Computed values

At the r2SCAN level, Ca2AgSi (Fm-3m) shows a unit-cell edge length a of 7.235 Å, a mass per unit volume of 3.791 g/cc and an avg. NN distance r_NN of 3.133 Å. According to r2SCAN, SrCaHf2O6 (Imm2) has a unit-cell edge length a of 5.761 Å, a lattice parameter b of 8.043 Å, a unit cell dimension c of 5.728 Å, a mass per unit volume of 7.265 g/cc and an avg. NN distance r_NN of 2.141 Å. According to HSE06, Si4C3Ge (I-42m) (under uniaxial strain of +0.5% in the [110] direction) has a unit-cell edge length a of 4.668 Å, a unit cell dimension c of 9.181 Å, a mass per unit volume of 3.668 g/cc, an avg. NN distance r_NN of 1.964 Å, a minimum first-shell distance around Si of 1.909 Å and a largest Si–ligand distance in the first coordination shell of 1.966 Å. According to HSE06, GePb2Te3 (P-3m1) (at 4 GPa) has a unit-cell edge length a of 4.346 Å, a unit cell dimension c of 10.80 Å, a mass per unit volume of 8.176 g/cc, an avg. NN distance r_NN of 3.054 Å, a minimum first-shell distance around Pb of 3.155 Å and a largest Pb–ligand distance in the first coordination shell of 3.166 Å. At the r2SCAN level, CsMgSbBr6 (P312) (pressurized to 6 GPa) shows a unit-cell edge length a of 6.990 Å, a unit cell dimension c of 6.518 Å, a mass per unit volume of 4.567 g/cc, an avg. NN distance r_NN of 2.692 Å, a minimum first-shell distance around Sb of 2.747 Å and a largest Sb–ligand distance in the first coordination shell of 2.747 Å. At the r2SCAN level, B2NP (P3m1) (-1.5% biaxial strain parallel to (11-20)) shows a unit-cell edge length a of 2.862 Å, a unit cell dimension c of 4.784 Å, a mass per unit volume of 3.228 g/cc, an avg. NN distance r_NN of 1.672 Å, a minimum first-shell distance around P of 1.827 Å and a largest P–ligand distance in the first coordination shell of 1.941 Å. According to r2SCAN, B4N3P (Cm) (-1.5% biaxial strain parallel to (001)) has a unit-cell edge length a of 8.954 Å, a lattice parameter b of 2.688 Å, a unit cell dimension c of 4.802 Å, a mass per unit volume of 3.391 g/cc, an avg. NN distance r_NN of 1.608 Å and a minimum first-shell distance around N of 1.552 Å. According to r2SCAN, Rb2PdH6 (Fm-3m) has a unit-cell edge length a of 8.526 Å, a mass per unit volume of 3.037 g/cc and an avg. NN distance r_NN of 1.946 Å. At the r2SCAN level, In2AlP2As (I-4m2) (-0.8% biaxial strain parallel to (001)) shows a unit-cell edge length a of 4.080 Å, a unit cell dimension c of 17.63 Å, a mass per unit volume of 4.453 g/cc, an avg. NN distance r_NN of 2.484 Å, a minimum first-shell distance around In of 2.550 Å and a largest In–ligand distance in the first coordination shell of 2.598 Å. According to r2SCAN+D3(BJ), NbWS4 (Amm2) has a unit-cell edge length a of 12.30 Å, a lattice parameter b of 3.258 Å, a unit cell dimension c of 5.614 Å, a mass per unit volume of 5.976 g/cc and an avg. NN distance r_NN of 2.435 Å. According to r2SCAN, SnSi5 (I-4m2) has a unit-cell edge length a of 3.971 Å, a unit cell dimension c of 16.94 Å, a mass per unit volume of 3.223 g/cc, an avg. NN distance r_NN of 2.408 Å, a minimum first-shell distance around Si of 2.378 Å and a largest Si–ligand distance in the first coordination shell of 2.549 Å. According to HSE06, MgHgS2 (P3m1) (+1.5% uniaxial strain along [1-100]) has a unit-cell edge length a of 4.153 Å, a unit cell dimension c of 13.23 Å, a mass per unit volume of 4.911 g/cc, an avg. NN distance r_NN of 2.494 Å, a minimum first-shell distance around S of 2.453 Å and a largest S–ligand distance in the first coordination shell of 2.571 Å. According to HSE06, Mg2Nb2S7 (C2/m) has a unit-cell edge length a of 7.686 Å, a lattice parameter b of 11.22 Å, a unit cell dimension c of 6.381 Å, a mass per unit volume of 2.790 g/cc, an avg. NN distance r_NN of 2.354 Å and a conventional unit cell angle β of 97.22 deg. At the r2SCAN level, double perovskite Sr2AlTaO6 shows a unit-cell edge length a of 7.787 Å, a mass per unit volume of 6.741 g/cc and an avg. NN distance r_NN of 2.088 Å. In experiments on Sr2AlTaO6 (Fm-3m), a = 7.795 Å (polycrystal). At the r2SCAN level, RaHfO3 (Pm-3m) shows a unit-cell edge length a of 4.218 Å, a mass per unit volume of 10.01 g/cc and an avg. NN distance r_NN of 2.284 Å. According to r2SCAN, L12 TiPt3 (Pm-3m) (at 8 GPa) has a unit-cell edge length a of 3.883 Å, a mass per unit volume of 17.95 g/cc, an avg. NN distance r_NN of 2.746 Å, a minimum first-shell distance around Pt of 2.746 Å, a largest Pt–ligand distance in the first coordination shell of 2.746 Å and a volume change of -2.846 %. Experimentally, TiPt3 (L1_2, Pm-3m) at ambient pressure has a = 3.898 Å (298 K). According to r2SCAN, Nb2CoIr (P4/mmm) has a unit-cell edge length a of 2.811 Å, a unit cell dimension c of 3.778 Å, a mass per unit volume of 12.15 g/cc, an avg. NN distance r_NN of 2.742 Å, an average distance from Ir to its 12 nearest neighbors of 2.765 Å and an average distance from Co to its 12 nearest neighbors of 2.765 Å. At the r2SCAN level, FrKF2 (R-3m) (-1.2% biaxial strain parallel to (0001)) shows a unit-cell edge length a of 4.008 Å, a unit cell dimension c of 20.24 Å, a mass per unit volume of 5.311 g/cc, an avg. NN distance r_NN of 2.797 Å, a minimum first-shell distance around Fr of 3.017 Å and a largest Fr–ligand distance in the first coordination shell of 3.017 Å. At the r2SCAN level, MgLa3O (Pm-3m) shows a unit-cell edge length a of 5.124 Å, a mass per unit volume of 5.640 g/cc and an avg. NN distance r_NN of 2.774 Å. At the r2SCAN level, MnP-type NiSi shows a unit-cell edge length a of 5.136 Å, a lattice parameter b of 3.323 Å, a unit cell dimension c of 5.579 Å, a mass per unit volume of 6.054 g/cc, an avg. NN distance r_NN of 2.264 Å and a minimum first-shell distance around Ni of 2.264 Å. As measured, it has a = 5.18, b = 3.34, c = 5.62 Å (diffraction, on the paper's own axes) and a density of 5.86 g/cm³ (B31 (MnP type)). According to r2SCAN, TaRuFe4 (F-43m) has a unit-cell edge length a of 6.789 Å, a mass per unit volume of 10.73 g/cc and an avg. NN distance r_NN of 2.536 Å. According to HSE06, NaRa2O6Br (Fm-3m) has a unit-cell edge length a of 8.342 Å, a mass per unit volume of 7.449 g/cc, an avg. NN distance r_NN of 2.080 Å, a minimum first-shell distance around O of 1.783 Å and a largest O–ligand distance in the first coordination shell of 1.783 Å. According to r2SCAN, Ba2AuP (R3m) has a unit-cell edge length a of 4.632 Å, a unit cell dimension c of 23.81 Å, a mass per unit volume of 5.659 g/cc and an avg. NN distance r_NN of 3.252 Å. According to r2SCAN, MgZrNi2 (Immm) has a unit-cell edge length a of 4.393 Å, a lattice parameter b of 4.394 Å, a unit cell dimension c of 6.198 Å, a mass per unit volume of 6.465 g/cc, an avg. NN distance r_NN of 2.688 Å and an average distance from Zr to its 8 nearest neighbors of 2.688 Å.